Ti3HfSi4 (space group Pm) by PBEsol -> cell volume per atom 15.1 A^3/atom
HfTi2O6 (space group P-3m1) by LDA -> theoretical E_g 1.46 eV
Sn2Na (space group Fmmm) by PBE+D3(BJ) -> DOS within ~0.2 eV of E_F 0.437 states/eV per atom, ⟨v_F⟩ 9.387 10⁵ m/s, total-energy difference E − E_I4/mmm 4.77 meV/atom
MnNi6O8 (space group R-3m), -0.5% biaxial strain in the (0001) plane by PBE (remark: doubtful) -> largest single-site spin moment (m_max) 2.762 Bohr magnetons, strain-induced change in total energy 0.440 meV/atom
SnCuAg2 (space group Pm) by PBE -> average distance from the Cu site to the atoms in its nearest-neighbour shell 2.879 Å
WGd2Ba3O9 (space group Immm) by PBE+U -> E_form -3.23 eV/atom
ZrHf3C2N2 (space group P4mm) by PBE -> crystal density 11.51 g/cm3, nearest-neighbor distance averaged over all atoms 2.268 Å, a 3.254 Å, cell length c 9.251 Å, avg. NN distance at the Zr site (6 neighbors) 2.303 Å
Ga2S2Te (space group I41md) by LDA -> conduction-band effective mass 0.37 m_0
HfSi3C3Sn (space group Cm) by PBE -> DOS within ~0.2 eV of E_F 0.258 states/eV per atom
cesium hexachlororhenate(IV) (space group Fm-3m) by LDA -> cell volume per atom 26.3 A^3/atom; vs lab value: volume 29.96 Å³/atom (diffraction)
Sn3HfO8 (space group Pm), -1.6% uniaxial strain along [100] by PBE -> a 5.827 Å, cell length b 3.988 Å, cell length c 9.547 Å, crystal density 4.960 g/cm3, nearest-neighbor distance averaged over all atoms 1.997 Å, minimum first-shell distance around O 1.930 Å
Sn2ZrPb3O9 (space group Cm) by PBE (remark: doubtful) -> direction-averaged hole mass m_h (harmonic mean) 1.025 m_0
Sb2GaP2As (space group Cm) by r2SCAN+D3(BJ) (remark: doubtful: it includes the strain energy of another functional's geometry) -> E_form 0.07 eV/atom
Cs2SnBr6 (space group Fm-3m) by LDA -> lowest zone-center optical phonon frequency (negative if imaginary) 41.74 cm-1
HfSnSiO6 (space group P2221), P2221 order with 100% unlike pairs by revPBE -> cell volume per atom 20.7 A^3/atom
ZnPbTe2 (space group R-3m) by MACE-MPA-0 (machine-learned potential) -> cell volume per atom 29.2 A^3/atom
B27 iron monoboride, spins ferromagnetic by r2SCAN -> DOS within ~0.2 eV of E_F 0.568 states/eV per atom, spin polarization P close to the Fermi level -42.81 %, largest single-site spin moment (m_max) 2.088 Bohr magnetons; vs lab value: FeB (Pnma): ordered moment 1.1 μB (for Fe, 4 K, magnetisation)
SnWS2Te2 (space group Imm2), -1% biaxial strain in the (100) plane by PBE -> DOS within ~0.4 eV of E_F 0.442 states/eV per atom
CaH2O2 (space group P-3m1) by PBE+D3(BJ) -> direction-averaged hole mass m_h (harmonic mean) 1.255 m_0
laitakarite (Bi4Se3) (space group R-3m), +3% biaxial strain in the (11-20) plane by PBE+D3(BJ) -> cell volume per atom 30.9 A^3/atom; vs lab value: unstrained Bi4Se3 (R-3m): volume 30.08 Å³/atom (diffraction)
NbRuO4 (space group Cmmm), on the lattice of VNbO4 by PBEsol -> net magnetic moment μ 0.14 μB/atom
Ba2CsAsCl2 (space group P-6m2) by PBE (remark: without LO-TO splitting) -> highest phonon wavenumber at q = 0 (without LO–TO splitting) 160 cm-1
AlGaInN3 (space group Cm), +1% uniaxial strain along [100] by PBE -> d_max from Ga to its first coordination shell 2.027 Å, mean lateral strain ε_lat -0.252 %
MoW3Se4Te4 (space group Pm), +2.4% uniaxial strain along [100] by rev-vdW-DF2 -> a 6.043 Å, cell length b 3.406 Å, cell length c 13.73 Å, crystal density 8.668 g/cm3, nearest-neighbor distance averaged over all atoms 2.613 Å, minimum first-shell distance around Se 2.554 Å
rutile germanium(IV) oxide (space group P42/mnm), +1.6% uniaxial strain along [100] by PBE -> cell volume per atom 9.8 A^3/atom; vs lab value: unstrained GeO2 (P42/mnm): volume 9.22 Å³/atom (diffraction)
manganous sulfide (space group I-4m2), -2.25% biaxial strain in the (001) plane by PET-OMat-S (machine-learned potential) -> cell volume per atom 22.3 A^3/atom; vs lab value: unstrained MnS (F-43m): volume 21.95 Å³/atom (diffraction)
GaIn2AlO6 (space group R3) by PBEsol -> cell volume per atom 10.9 A^3/atom
SnGeSi2O8 (space group C2), -0.8% uniaxial strain along [100] by HSE06@PBE -> theoretical direct band gap 5.343 eV
molybdenum mononitride (space group P63/mmc), +2% biaxial strain in the (0001) plane by PBEsol -> DOS within ~0.2 eV of E_F 0.389 states/eV per atom, strain-induced change in total energy 17.18 meV/atom, mean biaxial stress (tension positive) 13.42 GPa
TiMg2SiO6 (space group R3), -2.4% uniaxial strain along [0001] by PBEsol -> a 4.943 Å, cell length c 13.24 Å, crystal density 3.922 g/cm3, nearest-neighbor distance averaged over all atoms 1.852 Å, minimum first-shell distance around Ti 1.885 Å, d_max from Ti to its first coordination shell 2.051 Å
NbTaSe5 (space group P1) by r2SCAN+D3(BJ)-ATM (remark: doubtful: the gap is so narrow that the bands may be inverted) -> direction-averaged hole mass m_h (harmonic mean) 0.801 m_0
Sn6O (space group P-31m), at 4 GPa by GFN1-xTB (tight binding) -> cell volume per atom 17.7 A^3/atom